Computed values

| Crystal | Space group | System | Theory | Remark | Result | experiment |
|---|---|---|---|---|---|---|
| Ti3Zn2O8 | R-3m | - | PBEsol | - | cell volume per atom 11.1 Å^3/atom | - |
| PZT 50/50 (Pb2ZrTiO6) | P4mm | neutral Zr interstitial (Zr_i), 30 atoms/cell | HSE06 | - | computed largest energy gap near the Fermi level 1.843 eV; computed energy gap between occupied and unoccupied states 0.447 eV | - |
| Al2Ga2GeO8 | C2/m | - | HSE06@PBE | - | computed largest energy gap near the Fermi level 4.949 eV; computed energy gap between occupied and unoccupied states 4.949 eV | - |
| titanium digermanide (TiGe2) | - | (010) thin film, around 11 Å in thickness | PBEsol | - | work function φ 4.62 eV | - |
| HfZrN2 | P-6m2 | (11-20) surface, 4.7 Å film | PBEsol | - | mean nearest-neighbour (NN) spacing 2.100 Å; film thickness measured between the outermost atomic centers 3.035 Å; minimum interatomic distance 2.044 Å | - |
| rhombohedral graphite (carbon) | R-3m | 2D sheet, layer count 3 | r2SCAN+rVV10 | - | cleaving energy 0.41 J/m2 | - |
| CoLaSi | P4/nmm | (100) slab, t_film = 8.0 Å | r2SCAN | - | work function φ 2.93 eV | CoLaSi (P4/nmm): work function = 2.7 eV |
| ordered PdGe0.5Si0.5 | P2_1/m | (010) slab, t_film = 7.0 Å | PBE | - | computed bandgap energy 0.00 eV | - |
| VAg3 | Pm-3m | (111) surface, 9.5 Å film | PBE | - | density of electronic states g(E) within roughly 0.2 eV on either side of the Fermi level 0.995 states/eV per atom; spin polarization ratio near the Fermi energy 59.53 %; largest local spin magnetic moment μ_spin 2.806 μ_B | - |
| CuZrSiAs | P4/nmm | Hf atom occupying a Zr lattice site (Hf_Zr), doped with 25% hafnium | PBEsol | - | density of electronic states g(E) within roughly 0.4 eV on either side of the Fermi level 0.212 states/eV per atom | - |
| AgYSe2 | P3m1 | (11-20) slab, t_film = 8.3 Å | LDA | - | EA 3.73 eV | - |
| fcc aluminum | - | (111) slab, t_film = 6.9 Å | LDA | doubtful: it includes the strain energy of another functional's geometry | surface energy per unit area 0.95 J/m2 | Al (Fm-3m): mean surface energy = 0.98 J/m² (solid-vapor surface) |
| SnGeSe2 | Pmc21 | neutral Ge-on-Sn antisite, 32-atom cell | rVV10 | - | average nearest-neighbor outward relaxation at the defect site -0.082 Å; maximum displacement of a host atom from its unrelaxed position 0.117 Å | - |
| SnMg2SiN4 | I-4 | - | PBE | - | computed largest energy gap near the Fermi level 2.165 eV; computed energy gap between occupied and unoccupied states 2.165 eV | - |
| spinel MgRh2O4 | Fd-3m | Zn substituting for Mg, 1 in 4 | PBE | doubtful: it includes the strain energy of another functional's geometry | ΔE_sub 2.29 eV | - |
| Ge4Se3Te | - | sheet | LDA | doubtful | EA 3.69 eV | - |